r²SCAN run on ZrLuN2 (Pmma) finished: atomic volume = 12.6 Å³ per atom
r²SCAN run on Nb6RhIn (Pm-3) finished: atomic volume = 17.8 Å³ per atom
r²SCAN run on Al4Zn4Mg3Cu5LiSe16 (P1) finished: atomic volume = 22.5 Å³ per atom
r²SCAN+rVV10 run on ScAl3C3 (Pnma) finished: atomic volume = 11.5 Å³ per atom [expt.: ScAl3C3 (P63/mmc): volume 11.68 Å³/atom (diffraction)]
r²SCAN+rVV10 run on CdSiP2 chalcopyrite finished: atomic volume = 21.1 Å³ per atom
r²SCAN+U run on CuW2O6 (Immm) finished: atomic volume = 11.6 Å³ per atom
r²SCAN run on Al4Zn2Cu3Pd3 (P-3m1) finished: atomic volume = 13.5 Å³ per atom
r²SCAN run on Ti9O17 (C2/m) finished: atomic volume = 11.4 Å³ per atom [expt.: Ti9O17 (P-1): volume 10.53 Å³/atom (diffraction)]
r²SCAN run on SnIn5Cu3 (P3m1) finished: atomic volume = 20.9 Å³ per atom
r²SCAN+rVV10 run on KCu2PSe4 (P3121) finished: atomic volume = 22.9 Å³ per atom
r²SCANh run on HfMnO3 (R3c) finished: atomic volume = 11.9 Å³ per atom
r²SCAN run on Ga3NiCu4Te8 (P-4) finished: atomic volume = 26.6 Å³ per atom
r²SCAN run on OsSc2 (I4/mmm) finished: atomic volume = 20.2 Å³ per atom
r²SCAN run on Mo4BiBa5O8F21 (P1) finished: atomic volume = 15.2 Å³ per atom
r²SCAN run on NiMgSi (Pnma) finished: atomic volume = 14.1 Å³ per atom
r²SCAN run on Cr2Mg3O9 (Cmcm) finished: atomic volume = 13.8 Å³ per atom